Relaxed structures from a DFT study of Ag on B's site in BN (F-43m)

They can include metastable forms and reference structures, such as a clean host or a free molecule. Learned potentials proposed many of the starting structures, and made any amorphous part.

A periodic cell (AgB63N64, charge -2), relaxed in r2SCAN with forces of up to 0.37 eV/Å left:
128
Lattice="-7.2194 0 7.2194 0 7.2194 7.2194 -7.2194 7.2194 0" pbc="T T T"
N -2.706 2.706 2.705
N -4.513 4.514 2.705
N -6.319 6.32 2.711
N -8.118 8.117 2.711
B -3.61 3.61 3.61
B -5.422 5.42 3.608
B -7.219 7.218 3.603
B -9.017 9.017 3.606
N -4.513 2.706 4.513
N -6.315 4.512 4.513
N -2.706 4.512 4.513
N -8.123 6.315 4.514
N -4.514 6.315 4.512
N -9.924 8.123 4.512
N -6.315 8.122 4.514
N -8.123 9.924 4.512
B -5.423 3.604 5.423
B -7.22 5.412 5.413
B -3.608 5.42 5.421
B -9.026 7.218 5.413
B -5.412 7.219 5.413
B -10.832 9.017 5.421
B -7.218 9.025 5.413
B -9.017 10.831 5.421
N -6.321 2.711 6.321
N -8.123 4.515 6.315
N -4.514 4.512 6.314
N -9.923 6.316 6.315
N -6.317 6.317 6.317
N -2.714 6.318 6.318
N -11.725 8.118 6.319
N -8.121 8.12 6.317
N -4.515 8.122 6.315
N -9.926 9.925 6.314
N -6.316 9.923 6.315
N -8.119 11.725 6.319
B -7.219 3.602 7.22
B -9.027 5.412 7.22
B -5.412 5.411 7.221
B -10.837 7.219 7.22
B -7.219 7.219 7.221
B -3.602 7.218 7.22
B -9.027 9.026 7.221
B -5.412 9.026 7.219
B -10.829 10.828 7.227
B -7.22 10.836 7.22
B -12.609 9.048 7.266
B -9.048 12.61 7.265
N -8.117 2.711 8.116
N -9.925 4.512 8.123
N -6.316 4.515 8.122
N -11.726 6.32 8.119
N -8.121 6.317 8.12
N -4.515 6.315 8.122
N -9.924 8.122 8.122
N -6.318 8.121 8.12
N -2.713 8.118 8.118
N -8.123 9.923 8.122
N -4.514 9.925 8.122
N -11.692 9.965 8.123
N -9.965 11.693 8.121
N -6.32 11.726 8.117
N -13.318 8.342 8.344
N -8.34 13.316 8.344
B -9.017 3.605 9.018
B -10.831 5.419 9.018
B -7.219 5.412 9.027
B -9.027 7.22 9.027
B -5.412 7.218 9.027
B -12.61 7.264 9.049
B -10.824 9.03 9.033
B -7.221 9.026 9.028
B -3.606 9.018 9.019
B -12.627 10.834 9.033
B -9.031 10.824 9.033
B -5.42 10.832 9.018
B -10.834 12.626 9.032
B -7.263 12.61 9.049
B -9.048 14.394 9.05
B -14.394 9.048 9.05
N -8.124 4.513 9.924
N -9.925 6.314 9.924
N -6.316 6.315 9.922
N -8.123 8.122 9.923
N -4.513 8.123 9.924
N -9.927 9.927 9.926
N -6.314 9.925 9.924
N -11.731 11.731 9.927
N -11.691 8.122 9.966
N -13.534 9.967 9.967
N -8.123 11.691 9.965
N -9.967 13.534 9.965
B -9.018 5.42 10.833
B -10.828 7.227 10.831
B -7.219 7.218 10.837
B -12.626 9.03 10.835
B -9.031 9.031 10.824
B -5.421 9.017 10.834
B -14.43 10.829 10.83
B -10.829 10.829 10.83
B -7.228 10.829 10.83
B -12.628 12.626 10.825
B -9.031 12.626 10.835
B -10.828 14.43 10.83
N -8.119 6.32 11.724
N -9.964 8.123 11.693
N -6.32 8.118 11.726
N -11.731 9.927 11.73
N -8.124 9.966 11.69
N -13.535 11.691 11.692
N -9.927 11.73 11.73
N -11.692 13.534 11.691
B -9.049 7.264 12.612
B -10.835 9.031 12.628
B -7.265 9.049 12.611
B -12.626 10.823 12.628
B -9.031 10.834 12.628
B -14.394 12.609 12.611
B -10.823 12.626 12.628
B -12.609 14.392 12.611
N -8.347 8.348 13.314
N -13.311 13.309 13.314
N -9.968 9.967 13.533
N -11.691 11.691 13.534
Ag -7.22 7.219 14.429
B -9.049 9.048 14.395
B -10.83 10.829 14.43
B -12.609 12.61 14.396

A periodic cell (AgB63N64, atomic moments summing to 1.7 μB), relaxed in r2SCAN with forces of up to 0.27 eV/Å left:
128
Lattice="-7.2194 0 7.2194 0 7.2194 7.2194 -7.2194 7.2194 0" pbc="T T T"
B -3.61 3.609 0
B -3.615 1.806 1.809
B -3.604 5.412 1.809
N -2.707 2.708 2.708
N -4.512 4.511 2.708
N -6.319 6.319 2.705
N -8.119 8.119 2.705
B -3.609 -0.001 3.609
B -5.418 1.801 3.616
B -1.806 1.806 3.613
B -3.61 3.609 3.613
B -9.029 5.409 3.62
B -5.414 5.412 3.613
B -1.801 5.417 3.616
B -7.219 7.219 3.611
B -3.61 7.219 3.61
B -5.41 9.029 3.619
B -7.218 10.827 3.609
N -4.514 2.706 4.516
N -6.317 4.513 4.511
N -2.705 4.512 4.515
N -8.122 6.316 4.511
N -4.513 6.316 4.511
N -9.926 8.122 4.511
N -6.316 8.122 4.51
N -8.122 9.925 4.511
B -5.418 3.612 5.417
B -10.815 5.404 5.41
B -7.22 5.415 5.416
B -3.611 5.415 5.415
B -9.024 7.219 5.415
B -5.414 7.219 5.415
B -10.827 9.022 5.415
B -7.219 9.023 5.416
B -3.623 9.034 5.41
B -9.021 10.827 5.416
B -5.405 10.816 5.41
N -6.323 2.71 6.319
N -8.124 4.514 6.314
N -4.513 4.513 6.315
N -9.924 6.315 6.315
N -6.317 6.317 6.316
N -2.71 6.322 6.32
N -11.729 8.116 6.319
N -8.121 8.12 6.317
N -4.514 8.123 6.315
N -9.926 9.926 6.314
N -6.316 9.923 6.315
N -8.115 11.728 6.32
B -7.222 3.614 7.222
B -3.609 3.609 7.216
B -9.024 5.414 7.222
B -5.416 5.415 7.221
B -10.826 7.216 7.222
B -7.219 7.219 7.222
B -3.613 7.222 7.222
B -9.023 9.022 7.22
B -5.415 9.024 7.222
B -12.596 9.064 7.232
B -7.216 10.824 7.222
B -9.062 12.593 7.232
N -8.123 2.715 8.119
N -9.924 4.513 8.125
N -6.316 4.514 8.122
N -11.724 6.315 8.12
N -8.121 6.317 8.122
N -4.514 6.316 8.122
N -9.924 8.121 8.122
N -6.317 8.121 8.122
N -2.715 8.123 8.12
N -8.122 9.923 8.122
N -4.514 9.925 8.125
N -11.703 9.954 8.125
N -9.955 11.703 8.126
N -6.316 11.723 8.12
N -13.347 8.317 8.316
N -8.312 13.34 8.317
B -9.023 3.615 9.027
B -5.411 3.621 9.03
B -7.22 5.416 9.027
B -3.623 5.41 9.03
B -9.023 7.218 9.028
B -5.416 7.22 9.028
B -10.816 9.027 9.029
B -7.219 9.022 9.028
B -9.027 10.816 9.029
B -5.415 10.823 9.027
B -12.594 7.231 9.059
B -14.426 9.067 9.06
B -7.233 12.59 9.06
B -9.064 14.427 9.06
N -8.122 4.514 9.929
N -9.924 6.315 9.929
N -6.317 6.316 9.927
N -8.122 8.121 9.928
N -4.515 8.122 9.929
N -9.927 9.927 9.923
N -6.316 9.923 9.929
N -11.731 11.729 9.923
N -11.704 8.125 9.951
N -13.534 9.954 9.952
N -8.125 11.704 9.952
N -9.954 13.532 9.95
B -7.219 7.219 10.836
B -9.031 9.031 10.818
B -10.829 10.828 10.828
B -7.221 10.83 10.828
B -12.627 12.626 10.818
N -8.115 6.323 11.74
N -9.962 8.129 11.696
N -6.323 8.115 11.74
N -11.732 9.926 11.726
N -8.127 9.964 11.694
N -13.53 11.693 11.694
N -9.925 11.731 11.726
N -11.695 13.527 11.696
B -9.067 7.258 12.602
B -7.26 9.07 12.601
B -9.035 10.84 12.63
B -14.398 12.586 12.6
B -12.59 14.399 12.601
N -13.304 13.297 13.348
N -8.351 8.358 13.35
N -9.971 9.97 13.534
N -11.687 11.687 13.533
Ag -7.222 7.222 14.393
B -9.077 9.078 14.412
B -12.58 12.577 14.412

A periodic cell (AgB63N64, charge +2, atomic moments summing to 1.7 μB), relaxed in r2SCAN with forces of up to 0.47 eV/Å left:
128
Lattice="-7.2194 0 7.2194 0 7.2194 7.2194 -7.2194 7.2194 0" pbc="T T T"
B -3.61 3.609 0.005
Ag -7.22 7.22 0.005
B -3.615 1.811 1.809
B -5.41 3.604 1.809
B -1.81 3.614 1.809
B -3.604 5.407 1.809
B -1.856 0.001 1.857
B -5.362 7.218 1.857
N -2.707 2.707 2.708
N -4.512 4.512 2.707
N -6.319 6.319 2.711
N -8.119 8.119 2.711
B -3.61 0.013 3.611
B -5.41 1.81 3.603
B -1.81 1.811 3.619
B -7.209 3.608 3.612
B -3.61 3.609 3.61
B -0.011 3.611 3.612
B -9.028 5.409 3.628
B -5.409 5.407 3.618
B -1.809 5.409 3.603
B -7.219 7.218 3.623
B -3.609 7.205 3.612
B -5.41 9.029 3.628
N -4.512 2.706 4.512
N -6.315 4.51 4.513
N -2.707 4.512 4.512
N -8.123 6.315 4.513
N -4.511 6.313 4.512
N -9.928 8.124 4.512
N -6.316 8.122 4.513
N -8.123 9.928 4.513
B -3.605 1.809 5.41
B -9.03 3.625 5.413
B -5.41 3.614 5.41
B -1.809 3.605 5.41
B -10.812 5.408 5.413
B -7.217 5.416 5.419
B -3.614 5.409 5.41
B -9.023 7.222 5.418
B -5.415 7.216 5.418
B -7.222 9.022 5.418
B -3.627 9.029 5.413
B -5.409 10.812 5.412
N -6.321 2.705 6.319
N -8.121 4.512 6.316
N -4.511 4.51 6.315
N -9.926 6.317 6.316
N -6.316 6.316 6.317
N -2.705 6.319 6.319
N -11.734 8.117 6.319
N -8.122 8.122 6.317
N -4.513 8.121 6.316
N -9.928 9.928 6.315
N -6.317 9.925 6.316
N -8.118 11.733 6.319
B -5.375 1.844 7.21
B -7.22 3.619 7.221
B -3.609 3.609 7.197
B -9.023 5.416 7.223
B -5.416 5.416 7.219
B -1.844 5.374 7.21
B -10.82 7.218 7.221
B -7.219 7.219 7.221
B -3.619 7.22 7.22
B -9.022 9.021 7.219
B -5.416 9.022 7.223
B -7.218 10.819 7.221
N -8.117 2.706 8.118
N -9.926 4.511 8.123
N -6.316 4.512 8.122
N -11.732 6.32 8.118
N -8.122 6.317 8.121
N -4.512 6.316 8.122
N -9.926 8.121 8.122
N -6.317 8.121 8.121
N -2.707 8.117 8.118
N -8.123 9.926 8.122
N -4.513 9.926 8.123
N -11.707 9.951 8.14
N -9.951 11.706 8.14
N -6.321 11.732 8.118
N -13.346 8.312 8.329
N -8.312 13.345 8.329
B -5.415 3.628 9.031
B -7.222 5.416 9.023
B -3.629 5.414 9.031
B -9.022 7.215 9.024
B -5.416 7.222 9.023
B -10.81 9.023 9.031
B -7.216 9.021 9.023
B -9.024 10.809 9.031
B -14.437 9.076 9.076
B -7.221 12.581 9.077
N -8.124 4.51 9.925
N -9.928 6.313 9.926
N -6.317 6.316 9.924
N -8.122 8.121 9.924
N -4.511 8.124 9.925
N -9.927 9.926 9.927
N -6.315 9.927 9.925
N -11.731 11.731 9.927
N -11.699 8.131 9.959
N -13.528 9.958 9.958
N -8.13 11.699 9.958
N -9.958 13.526 9.958
B -5.411 5.41 10.812
B -7.219 7.219 10.818
B -9.027 9.027 10.811
B -10.829 10.829 10.829
N -8.12 6.318 11.728
N -9.955 8.132 11.701
N -6.319 8.12 11.728
N -11.73 9.928 11.731
N -8.131 9.954 11.702
N -13.527 11.703 11.702
N -9.927 11.73 11.731
N -11.702 13.525 11.701
B -7.214 5.363 12.577
B -9.076 7.222 12.576
B -5.363 7.215 12.576
B -7.225 9.075 12.577
N -8.332 8.331 13.324
N -13.327 13.326 13.325
N -9.957 9.956 13.53
N -11.701 11.7 13.53
B -9.079 9.079 14.428
B -12.579 12.578 14.427

A periodic cell (AgB63N64, charge +4), relaxed in r2SCAN with forces of up to 0.28 eV/Å left:
128
Lattice="-7.2194 0 7.2194 0 7.2194 7.2194 -7.2194 7.2194 0" pbc="T T T"
B -3.611 3.61 0.009
Ag -7.215 7.219 0.049
B -1.857 0.006 1.849
B -3.615 1.812 1.809
B -5.408 3.597 1.809
B -1.81 3.619 1.808
B -3.602 5.405 1.809
B -5.365 7.213 1.847
N -2.705 2.708 2.705
N -4.514 4.51 2.705
N -6.323 6.321 2.703
N -8.114 8.116 2.701
B -3.609 0.02 3.611
B -5.404 1.808 3.601
B -1.812 1.812 3.611
B -7.194 3.607 3.609
B -3.61 3.609 3.606
B -0.026 3.613 3.612
B -9.024 5.406 3.632
B -5.408 5.405 3.614
B -1.814 5.409 3.6
B -7.22 7.218 3.62
B -3.611 7.197 3.611
B -5.412 9.031 3.631
N -4.512 2.708 4.511
N -6.316 4.508 4.512
N -2.709 4.512 4.51
N -8.123 6.315 4.513
N -4.514 6.314 4.507
N -9.925 8.123 4.506
N -6.316 8.121 4.511
N -8.123 9.927 4.511
B -5.375 0.01 5.366
B -3.602 1.81 5.401
B -7.197 1.856 5.364
B -9.024 3.624 5.417
B -5.405 3.62 5.406
B -1.816 3.597 5.404
B -10.812 5.407 5.415
B -7.214 5.419 5.415
B -3.618 5.407 5.403
B -0.024 5.363 5.364
B -9.023 7.22 5.414
B -5.415 7.218 5.414
B -1.844 7.21 5.368
B -7.225 9.018 5.414
B -3.626 9.031 5.413
B -5.413 10.813 5.417
N -6.316 2.714 6.318
N -8.121 4.514 6.316
N -4.509 4.512 6.313
N -9.926 6.316 6.317
N -6.315 6.317 6.317
N -2.708 6.32 6.314
N -11.731 8.118 6.316
N -8.123 8.12 6.317
N -4.512 8.121 6.316
N -9.931 9.925 6.312
N -6.317 9.922 6.315
N -8.124 11.722 6.317
B -9.075 1.867 7.218
B -5.36 1.862 7.202
B -7.216 3.631 7.219
B -3.608 3.61 7.187
B -9.021 5.417 7.22
B -5.413 5.42 7.214
B -1.858 5.358 7.199
B -10.818 7.217 7.215
B -7.219 7.219 7.216
B -3.621 7.22 7.216
B -9.026 9.017 7.214
B -5.417 9.02 7.22
B -7.223 10.806 7.218
B -5.366 12.574 7.221
N -8.117 2.712 8.114
N -9.927 4.511 8.123
N -6.314 4.518 8.124
N -11.734 6.32 8.116
N -8.123 6.318 8.123
N -4.51 6.317 8.123
N -9.929 8.121 8.124
N -6.316 8.12 8.123
N -2.702 8.118 8.114
N -8.126 9.92 8.124
N -4.511 9.925 8.124
N -11.699 9.961 8.144
N -9.956 11.699 8.144
N -6.32 11.723 8.116
N -13.33 8.352 8.321
N -8.328 13.306 8.32
B -5.413 3.636 9.029
B -7.222 5.42 9.02
B -3.633 5.41 9.028
B -9.024 7.215 9.02
B -5.415 7.223 9.02
B -10.807 9.027 9.029
B -7.217 9.017 9.02
B -9.027 10.802 9.03
B -7.223 1.875 9.08
B -7.212 12.565 9.078
N -8.124 4.514 9.929
N -9.931 6.315 9.928
N -6.316 6.317 9.928
N -8.124 8.12 9.929
N -4.508 8.122 9.927
N -9.927 9.924 9.933
N -6.315 9.922 9.93
N -11.732 11.732 9.933
N -11.706 8.141 9.953
N -13.519 9.968 9.966
N -8.138 11.692 9.961
N -9.951 13.513 9.953
B -5.416 5.413 10.813
B -7.219 7.219 10.812
B -9.024 9.025 10.814
B -10.828 10.829 10.831
N -8.124 6.321 11.732
N -9.954 8.139 11.706
N -6.317 8.118 11.733
N -11.731 9.931 11.735
N -8.136 9.948 11.711
N -13.521 11.711 11.714
N -9.926 11.726 11.736
N -11.705 13.517 11.707
N -8.298 8.321 13.344
N -13.36 13.335 13.342
N -9.956 9.956 13.527
N -11.706 11.704 13.528

A periodic cell (AgB63N64, charge +4, atomic moments summing to 1.7 μB), relaxed in r2SCAN with forces of up to 0.16 eV/Å left:
128
Lattice="-7.2194 0 7.2194 0 7.2194 7.2194 -7.2194 7.2194 0" pbc="T T T"
Ag -7.223 7.216 0.016
B -0.01 1.855 1.846
B -1.815 3.614 1.803
B -3.606 5.405 1.803
B -5.367 7.206 1.844
N -2.711 2.704 2.705
N -4.516 4.508 2.706
N -6.325 6.317 2.704
N -8.122 8.115 2.703
B -3.615 0.018 3.605
B -1.815 1.808 3.607
B -7.204 3.605 3.605
B -3.613 3.606 3.602
B -0.022 3.607 3.605
B -9.03 5.408 3.622
B -5.412 5.405 3.607
B -1.814 5.406 3.599
B -7.223 7.216 3.612
B -3.612 7.195 3.605
B -5.416 9.024 3.622
N -4.515 2.705 4.51
N -6.319 4.511 4.51
N -2.712 4.508 4.51
N -8.125 6.314 4.511
N -4.518 6.311 4.51
N -9.929 8.121 4.51
N -6.321 8.118 4.511
N -8.128 9.922 4.51
B -5.373 0.005 5.366
B -3.606 1.809 5.402
B -5.412 3.615 5.401
B -1.816 3.598 5.401
B -7.221 5.414 5.407
B -3.621 5.404 5.402
B -0.008 5.364 5.364
B -9.026 7.218 5.408
B -5.421 7.214 5.408
B -1.854 7.208 5.366
B -7.226 9.018 5.407
B -3.63 9.026 5.409
B -5.414 10.81 5.407
N -6.323 2.71 6.316
N -8.126 4.511 6.316
N -4.517 4.51 6.312
N -9.928 6.314 6.317
N -6.322 6.314 6.318
N -2.717 6.315 6.316
N -11.729 8.117 6.316
N -8.125 8.118 6.317
N -4.519 8.118 6.316
N -9.929 9.922 6.312
N -6.32 9.921 6.316
N -8.124 11.722 6.316
B -5.369 1.852 7.197
B -7.222 3.62 7.213
B -3.614 3.607 7.186
B -9.025 5.414 7.213
B -5.421 5.414 7.21
B -1.858 5.362 7.197
B -10.819 7.217 7.213
B -7.223 7.216 7.209
B -3.628 7.215 7.213
B -9.025 9.018 7.21
B -5.422 9.018 7.213
B -7.224 10.812 7.213
B -3.614 10.826 7.221
N -8.124 2.709 8.116
N -9.93 4.509 8.124
N -6.321 4.511 8.123
N -11.73 6.315 8.116
N -8.125 6.314 8.125
N -4.518 6.314 8.123
N -9.928 8.119 8.123
N -6.321 8.118 8.125
N -2.716 8.117 8.116
N -8.126 9.922 8.123
N -4.517 9.923 8.124
N -11.705 9.954 8.14
N -9.961 11.697 8.14
N -6.322 11.723 8.116
N -13.333 8.325 8.315
N -8.332 13.327 8.314
B -5.417 3.627 9.025
B -7.225 5.415 9.016
B -3.635 5.409 9.024
B -9.024 7.215 9.016
B -5.422 7.218 9.016
B -10.811 9.023 9.024
B -7.222 9.018 9.016
B -3.621 9.027 9.022
B -9.03 10.805 9.025
B -5.412 10.818 9.022
B -1.86 7.225 9.064
B -7.217 12.577 9.065
N -8.128 4.509 9.928
N -9.931 6.311 9.928
N -6.321 6.314 9.929
N -8.126 8.119 9.929
N -4.516 8.121 9.928
N -9.93 9.923 9.929
N -6.319 9.923 9.927
N -11.736 11.728 9.928
N -11.706 8.133 9.954
N -13.527 9.953 9.953
N -8.138 11.699 9.954
N -9.96 13.518 9.954
B -5.417 5.408 10.809
B -7.223 7.216 10.815
B -9.029 9.024 10.81
B -5.414 9.027 10.819
B -10.833 10.826 10.825
N -8.123 6.315 11.73
N -9.958 8.133 11.706
N -6.323 8.117 11.73
N -11.735 9.924 11.731
N -8.138 9.952 11.704
N -13.528 11.699 11.704
N -9.931 11.728 11.731
N -11.708 13.519 11.706
B -7.219 9.068 12.583
B -9.032 10.841 12.627
B -10.817 12.626 12.628
N -8.326 8.319 13.343
N -13.34 13.332 13.343
N -9.962 9.955 13.529
N -11.704 11.697 13.529
B -9.082 9.075 14.429
B -12.583 12.576 14.43

A periodic cell (AgB63N64, charge -1, atomic moments summing to 0.8 μB), relaxed in r2SCAN with forces of up to 0.42 eV/Å left:
128
Lattice="-7.2194 0 7.2194 0 7.2194 7.2194 -7.2194 7.2194 0" pbc="T T T"
B -3.606 1.803 1.803
N -2.706 2.707 2.709
N -4.512 4.513 2.708
N -6.316 6.318 2.718
N -8.119 8.122 2.719
B -3.609 3.61 3.613
B -9.028 5.407 3.621
B -5.414 5.415 3.616
B -7.218 7.219 3.614
B -9.023 9.024 3.616
N -4.513 2.706 4.514
N -6.314 4.512 4.516
N -2.704 4.514 4.514
N -8.122 6.316 4.516
N -4.509 6.316 4.516
N -9.927 8.122 4.516
N -6.314 8.123 4.515
N -8.123 9.927 4.515
B -5.416 3.608 5.421
B -7.219 5.413 5.417
B -3.603 5.419 5.421
B -9.026 7.219 5.418
B -5.41 7.22 5.418
B -10.834 9.019 5.421
B -7.218 9.025 5.417
B -9.02 10.83 5.421
N -6.32 2.711 6.32
N -8.122 4.514 6.316
N -4.51 4.513 6.318
N -9.926 6.316 6.317
N -6.315 6.317 6.318
N -2.7 6.323 6.322
N -11.737 8.115 6.322
N -8.121 8.121 6.319
N -4.51 8.123 6.316
N -9.928 9.925 6.318
N -6.315 9.925 6.316
N -8.116 11.728 6.319
Ag -7.219 0.005 7.214
B -7.22 3.607 7.222
B -9.025 5.413 7.221
B -5.411 5.415 7.223
B -10.836 7.218 7.222
B -7.218 7.219 7.222
B -3.6 7.221 7.221
B -9.025 9.024 7.222
B -5.41 9.026 7.221
B -10.827 10.829 7.224
B -7.216 10.832 7.222
B -9.042 12.605 7.249
B -12.614 9.052 7.25
N -8.121 2.715 8.12
N -9.927 4.514 8.122
N -6.315 4.514 8.122
N -11.732 6.319 8.117
N -8.121 6.318 8.121
N -4.51 6.317 8.123
N -9.926 8.122 8.123
N -6.316 8.122 8.12
N -2.705 8.119 8.117
N -8.121 9.924 8.122
N -4.51 9.925 8.123
N -11.703 9.955 8.128
N -9.952 11.704 8.129
N -6.316 11.725 8.12
N -13.355 8.322 8.347
N -8.304 13.335 8.349
B -9.022 3.612 9.022
B -10.831 5.417 9.021
B -7.218 5.414 9.027
B -9.025 7.219 9.027
B -5.412 7.219 9.027
B -10.821 9.027 9.033
B -7.218 9.025 9.027
B -12.631 10.838 9.035
B -9.025 10.819 9.035
B -5.415 10.827 9.022
B -10.836 12.63 9.034
B -12.604 7.245 9.064
B -14.416 9.063 9.066
B -7.24 12.595 9.067
B -9.052 14.415 9.065
N -8.123 4.514 9.925
N -9.927 6.316 9.924
N -6.315 6.316 9.923
N -8.122 8.123 9.923
N -4.51 8.123 9.924
N -9.927 9.927 9.924
N -6.312 9.925 9.925
N -11.729 11.73 9.925
N -11.699 8.124 9.959
N -13.537 9.961 9.962
N -8.121 11.697 9.961
N -9.956 13.534 9.959
B -9.019 5.42 10.83
B -10.828 7.224 10.83
B -7.219 7.219 10.833
B -12.627 9.032 10.84
B -9.029 9.032 10.822
B -5.417 9.019 10.831
B -14.433 10.829 10.829
B -10.828 10.828 10.83
B -7.223 10.83 10.829
B -12.627 12.626 10.821
B -10.827 14.434 10.83
N -8.118 6.319 11.724
N -9.963 8.125 11.692
N -6.319 8.12 11.724
N -11.73 9.927 11.729
N -8.121 9.969 11.688
N -13.534 11.689 11.688
N -9.926 11.731 11.729
N -11.693 13.531 11.691
B -9.049 7.266 12.597
B -10.834 9.033 12.629
B -7.263 9.06 12.596
B -12.625 10.821 12.628
B -9.031 10.836 12.627
B -14.393 12.598 12.595
B -10.821 12.626 12.629
B -12.606 14.393 12.596
N -8.33 8.35 13.316
N -13.323 13.307 13.313
N -9.963 9.966 13.534
N -11.692 11.692 13.532
B -9.049 9.059 14.395
B -10.828 10.829 14.431
B -12.606 12.599 14.394

A periodic cell (AgB63N64, charge +1, atomic moments summing to 2.5 μB), relaxed in r2SCAN with forces of up to 0.16 eV/Å left:
128
Lattice="-7.2194 0 7.2194 0 7.2194 7.2194 -7.2194 7.2194 0" pbc="T T T"
B -3.609 3.609 0.003
Ag -7.219 7.219 0.013
B -3.614 1.808 1.807
B -5.411 3.605 1.807
B -1.808 3.613 1.807
B -3.606 5.41 1.807
N -2.707 2.706 2.705
N -4.512 4.511 2.706
N -6.32 6.319 2.708
N -8.118 8.118 2.708
B -3.61 0.008 3.611
B -5.411 1.808 3.605
B -1.808 1.807 3.614
B -7.212 3.608 3.611
B -3.609 3.609 3.609
B -0.007 3.61 3.611
B -9.028 5.409 3.625
B -5.412 5.411 3.614
B -1.808 5.411 3.605
B -7.219 7.219 3.617
B -3.609 7.21 3.611
B -5.41 9.028 3.625
N -4.512 2.707 4.511
N -6.315 4.512 4.511
N -2.707 4.511 4.511
N -8.123 6.315 4.513
N -4.512 6.314 4.511
N -9.926 8.123 4.511
N -6.316 8.122 4.513
N -8.124 9.926 4.511
B -3.605 1.808 5.411
B -9.029 3.621 5.413
B -5.411 3.614 5.411
B -1.808 3.604 5.412
B -10.816 5.409 5.413
B -7.218 5.415 5.417
B -3.614 5.41 5.412
B -9.023 7.221 5.417
B -5.416 7.217 5.417
B -7.221 9.023 5.417
B -3.622 9.029 5.413
B -5.41 10.816 5.413
N -6.319 2.709 6.318
N -8.122 4.513 6.316
N -4.513 4.512 6.314
N -9.925 6.316 6.315
N -6.317 6.316 6.317
N -2.71 6.318 6.317
N -11.728 8.12 6.317
N -8.122 8.121 6.316
N -4.513 8.121 6.315
N -9.926 9.925 6.314
N -6.316 9.925 6.316
N -8.12 11.728 6.317
B -7.219 3.616 7.219
B -3.61 3.609 7.209
B -9.023 5.415 7.221
B -5.416 5.415 7.219
B -10.822 7.219 7.219
B -7.219 7.219 7.22
B -3.616 7.218 7.22
B -9.023 9.022 7.219
B -5.416 9.022 7.221
B -12.587 9.07 7.225
B -7.22 10.822 7.219
B -9.071 12.587 7.225
N -8.119 2.709 8.117
N -9.926 4.512 8.121
N -6.316 4.513 8.121
N -11.729 6.319 8.117
N -8.121 6.317 8.12
N -4.513 6.316 8.121
N -9.925 8.122 8.121
N -6.317 8.121 8.121
N -2.71 8.119 8.117
N -8.122 9.925 8.121
N -4.512 9.926 8.121
N -11.7 9.957 8.129
N -9.958 11.7 8.129
N -6.32 11.728 8.117
N -13.329 8.327 8.324
N -8.328 13.33 8.323
B -5.411 3.624 9.03
B -7.221 5.415 9.023
B -3.625 5.41 9.03
B -9.023 7.217 9.023
B -5.416 7.221 9.023
B -10.814 9.027 9.03
B -7.217 9.023 9.023
B -9.028 10.814 9.03
B -12.586 7.227 9.071
B -14.428 9.072 9.071
B -7.23 12.585 9.071
B -9.072 14.429 9.071
N -8.124 4.512 9.924
N -9.926 6.314 9.924
N -6.317 6.316 9.924
N -8.122 8.122 9.924
N -4.512 8.124 9.925
N -9.926 9.926 9.928
N -6.315 9.926 9.924
N -11.732 11.731 9.928
N -11.699 8.127 9.957
N -13.531 9.958 9.957
N -8.127 11.699 9.958
N -9.958 13.529 9.958
B -5.411 5.411 10.816
B -7.219 7.219 10.822
B -9.027 9.027 10.816
B -10.829 10.828 10.831
N -8.12 6.318 11.726
N -9.955 8.127 11.702
N -6.319 8.12 11.726
N -11.731 9.927 11.732
N -8.127 9.954 11.702
N -13.531 11.703 11.702
N -9.927 11.73 11.732
N -11.703 13.529 11.702
B -9.069 7.225 12.588
B -7.227 9.068 12.588
B -14.431 12.589 12.588
B -12.589 14.432 12.588
N -8.318 8.317 13.336
N -13.34 13.34 13.336
N -9.954 9.954 13.533
N -11.703 11.703 13.533
B -9.07 9.07 14.426
B -12.588 12.587 14.427
